Simulation summary

When orthorhombic Pb2SiGe3 in #44 is calculated with SOGGA11, the density of states within about 0.2 eV of the Fermi energy is 0.311 states/eV per atom.
When rhombohedral In5NP4 in #160 is calculated with DFT (r2SCAN), the volume is 23.6 A^3/atom.
We ran PET-MAD-S 1.6 (machine-learned potential) on rhombohedral FrTlI2 in #166 and found that its volume is 51.7 A^3/atom.
We ran hybrid DFT (HSE06) on tetragonal HfTiZn in #129 and found that its volume is 18.1 A^3/atom.
When Si5Ge in P3m1 is calculated with DFT (r2SCAN), the max. Γ phonon freq. (computed cell) is 506.6 cm⁻¹.
When cubic double perovskite Sr2AlNbO6 is calculated with MS-B86bl, the formation enthalpy is -2.92 eV atom⁻¹.
When tetragonal SrSiP2 in #122 is calculated with PET-OMat-S (machine-learned potential), the bulk modulus B is 52 GPa.
We ran hybrid DFT (HSE06) on FeSi-type PdAl (+2.25% shear deformation between [110] and [001]) and found that its computed E_gap is 0.00 eV.
We ran PET-OMAD-S+D3(BJ) (machine-learned potential) on TeS2 in R-3m (-1% biaxial strain in the (0001) plane) (remark: doubtful: it relaxed to a cell whose proportions differ from the given one's by over 8%) and found that its strain energy per atom is 1.233 meV atom⁻¹ and its mean in-plane stress σ∥ (positive = tensile) is -0.893 GPa.
We ran PET-MAD-S 1.6 (machine-learned potential) on hexagonal TiSi2C3 in #186 (+1% [0001] uniaxial strain) and found that its strain energy per atom is 1.289 meV atom⁻¹ and its σ (uniaxial, tension positive) is 3.835 GPa.
As measured, unstrained CuAlO2 (delafossite, R-3m) has a highest zone-centre phonon of 767 cm⁻¹ (powder, Raman spectroscopy). We ran DFT (r2SCAN) on delafossite CuAlO2 in #166 ((10-10) in-plane biaxial strain of +3%, no out-of-plane cell relaxation) (remark: without LO-TO splitting) and found that its highest phonon wavenumber at q = 0 (without LO–TO splitting) is 702 cm⁻¹.
When rhombohedral RbMg4Sb3 in #166 is calculated with AK13, the computed E_gap is 1.53 eV.
When tetragonal HfZn2Sb in #119 is calculated with DFT (r2SCAN), the room-temperature resistivity is 23.4 μΩ·cm.
When monoclinic BaSnS2 in #11 is calculated with DFT (PBEsol), the formation enthalpy is -1.29 eV atom⁻¹.
We ran AM05 on orthorhombic Sc2ZrN in #71 (remark: doubtful: it includes the strain energy of another functional's geometry) and found that its formation enthalpy is -0.94 eV atom⁻¹.
When CuRh2Pt in I-4m2 is calculated with DFT (PBEsol), the density of states within about 0.2 eV of the Fermi energy is 0.935 states/eV per atom, the avg. Fermi velocity vF is 3.073 10⁵ m/s, the arithmetic mean of the Voigt and Reuss shear moduli is 111.7 GPa, the Hill-averaged Young's modulus is 293.3 GPa, the second-order elastic constant C11 is 362.3 GPa and the second-order elastic constant C12 is 224.4 GPa.
When KCdGaTe3 in P1 is calculated with DFT-LDA (remark: doubtful: the gap is so narrow that the bands may be inverted), the hole effective mass (harmonic mean over directions) is 0.951 m0.
We ran vdW-DF-C09 on monoclinic Sc2GaCu3O6 in #12 and found that its volume is 12.1 A^3/atom.
In experiments on Y2O3 (Ia-3), the volume is 14.90 Å³/atom (295 K, diffraction). We ran DFT (PBEsol) on Gd2S3-type Y2O3 in #62 and found that its volume is 12.5 A^3/atom.
When hexagonal Mo2Pt3Ni in #187 is calculated with PET-OMat-S (machine-learned potential), the lowest zone-center optical phonon frequency (negative if imaginary) is 53.25 cm⁻¹.
When trigonal Ti2CO in #164 is calculated with DFT (r2SCAN), the volume is 10.0 A^3/atom.
We ran DFT (PBEsol) on monoclinic Ca4TeSI2 in #10 and found that its lowest zone-center optical phonon frequency (negative if imaginary) is 55.63 cm⁻¹.
When cubic LiScRhSb in #216 is calculated with DFT (PBEsol), the second-order elastic constant C44 is 86.11 GPa, the Poisson's ratio from the Hill-averaged bulk and shear moduli is 0.278, the longitudinal wave speed cL in a polycrystal is 5.327 km s⁻¹, the polycrystalline transverse sound velocity is 2.954 km s⁻¹ and the Debye temperature from elastic constants is 388.0 K.
We ran DFT-LDA on chalcopyrite MgSiAs2 in I-42d and found that its volume is 22.7 A^3/atom.